compound; symmetry; case; theory; remark; result; experiment
In2Ca5; C2/c; mercury on the indium site, on 1 of 8 sublattice sites; r2SCAN; -; average DOS within approximately ±0.4 eV of the Fermi level 0.612 states/eV per atom; -
In3Sc4N7; R3; -; PBEsol; -; bulk modulus K 197 GPa; -
NpAs2 (neptunium diarsenide); P4/nmm; -; PBEsol; -; "average DOS within approximately ±0.4 eV of the Fermi level 1.927 states/eV per atom; electron spin polarization in an energy window around EF 78.57 %; maximum spin magnetic moment on a single atom 2.795 μ_B"; ordered moment 1.45 μB (ZrSiS type, for Np)
FeCo2Si; Fm-3m; -; BEEF-vdW; -; "average DOS within approximately ±0.4 eV of the Fermi level 1.054 states/eV per atom; electron spin polarization in an energy window around EF -66.77 %; maximum spin magnetic moment on a single atom 2.790 μ_B"; ordered moment 2.6 μB (L2_1 full Heusler, for Fe, 300 K, XMCD at L2)
Al7Ni2Co5; P-1; -; HSEsol; -; "average DOS within approximately ±0.4 eV of the Fermi level 0.249 states/eV per atom; electron spin polarization in an energy window around EF 10.42 %; maximum spin magnetic moment on a single atom 1.147 μ_B"; -
PdCsBr3; C2/c; (110) surface, 19.0 Å thick film; HSE06; -; calculated minimum direct band gap 2.348 eV; -
InCo2FeN; P4/mmm; phosphorus on the nitrogen site, on 1 of 6 sublattice sites; PBEsol; -; "a-axis lattice constant 3.851 Å; c-axis length 3.853 Å; avg. dopant–NN distance (6 neighbors) 2.096 Å; relative change in mean atomic volume 4.115 %"; -
ZnHg2Te3; P3m1; lithium on the mercury site (site 1 of 2), on 1 of 8 sublattice sites; OFR2; doubtful: it includes the strain energy of another functional's geometry; ΔE_sub -1.0 eV; -
Zn2CdMgO4; Cmmm; neutral cadmium monovacancy, 32 atoms per supercell, pure elements as reference; PET-OMat-S (machine-learned potential); -; defect formation enthalpy ΔHf 3.4 eV; -
Na3TeH; P63/mmc; S substituting for Te, 1 in 6; r2SCAN; -; ΔE_sub 0.1 eV; -
GaRb4I5; I4; -; r2SCAN; -; "a-axis lattice constant 11.46 Å; c-axis length 7.345 Å; density 3.600 g/cm³; mean nearest-neighbour (NN) spacing 3.445 Å; minimum nearest-neighbour distance 3.017 Å"; -
Pd3Sb2S2; I213; neutral sulfur monovacancy, 28-atom host supercell; r2SCAN; -; mean radial displacement of the defect's first coordination shell (positive outward) -0.039 Å; -
BaSrPtO3; C2/m; -; r2SCAN; -; volume per atom 16 Å^3/atom; -
PdK2O2; Cmc21; neutral oxygen monovacancy (7-fold site), 30 atoms per supercell, pure elements as reference; PBEsol; -; defect formation enthalpy ΔHf 3.2 eV; -
Sr5Si4; C2/m; (010) surface, 9.6 Å thick film; r2SCAN; -; average DOS within approximately ±0.2 eV of the Fermi level 0.502 states/eV per atom; -
In3Ga2P5; I-4m2; (100) surface, 6.0 Å film; sX-LDA; -; ionization energy 5.5 eV; -
CdPb5Se6; C2/m; (010) surface, 12.8 Å thick film; PBEsol; -; ionization energy 4.6 eV; -
AlZn8Sc3; R3m; tin on the aluminum site, on 1 of 4 sublattice sites; PBEsol; -; average DOS within approximately ±0.4 eV of the Fermi level 0.698 states/eV per atom; -
PuSb2 (plutonium diantimonide); Cmce; (110) surface, 4.3 Å thick film; PBEsol+SOC; -; calculated band-gap energy 0.0 eV; -
NiMoSrP2; I-4m2; neutral nickel self-interstitial, 25 atoms per supercell, pure elements as reference; MS-B86bl; doubtful: it includes the strain energy of another functional's geometry; defect formation enthalpy ΔHf 1.4 eV; -
Ni2B2ClF9; P1; long dopant–dopant distance; r2SCAN; not the ground state; "calculated largest spacing between adjacent energy levels near the Fermi level 2.321 eV; calculated energy gap between occupied and unoccupied states 2.321 eV"; -
ordered Zr0.5Ti0.5Au3; C2/m; neutral titanium-on-gold antisite defect (next to 8 Au, 2 Ti and 2 Zr), 32 atoms per supercell, pure elements as reference; PET-OMAD-S (machine-learned potential); -; defect formation enthalpy ΔHf 0.1 eV; -
Ni4Co2FeMn; P-4m2; lithium on the manganese site, on 1 of 4 sublattice sites; r2SCAN+rVV10; -; "average DOS within approximately ±0.4 eV of the Fermi level 0.661 states/eV per atom; electron spin polarization in an energy window around EF -53.30 %; net spin magnetisation per cell 46.58 μ_B; maximum spin magnetic moment on a single atom 3.549 μ_B"; -
AlAu5; P-62m; (10-10) surface, 4.3 Å thick film; PBEsol; doubtful; average DOS within approximately ±0.2 eV of the Fermi level 0.315 states/eV per atom; -
Ga5Co2La; Immm; (100) surface, 9.9 Å thick film; HSE06; -; workfunction 4.3 eV; -
Np2Pd2In; P4/mbm; Sn substituting for In, 1 in 6; PBEsol; not the ground state; "a-axis lattice constant 7.488 Å; c-axis length 3.790 Å; avg. dopant–NN distance (4 neighbors) 2.948 Å; relative change in mean atomic volume 0.005 %"; -
ZrSnO3; R-3; 2D sheet, 1 ML; rVV10; doubtful; effective mass of electrons 1.82 m₀; -
CaEuFe4Si4; Cmmm; -; HSE06; -; calculated band-gap energy 0.0 eV; -
WMg3O6; P21/c; (001) surface, 11.3 Å thick film; PBEsol; -; ionization energy 5.8 eV; -
Mg2SiO4 (magnesium orthosilicate); Cmc21; lutetium on the magnesium site (4-fold site), on 1 of 12 sublattice sites; PBEsol; -; ΔE_sub 1.3 eV; -
alpha-PbO2-type tin dioxide; Pbcn; beryllium on the tin site, on 1 of 8 sublattice sites; optPBE-vdW; -; "net spin magnetisation per cell 2 μ_B; maximum spin magnetic moment on a single atom 0.511 μ_B"; -
MnRh6Ga; Pmmm; Si substituting for Ga, 1 in 4; PET-OMat-S (machine-learned potential); -; ΔE_sub -0.4 eV; -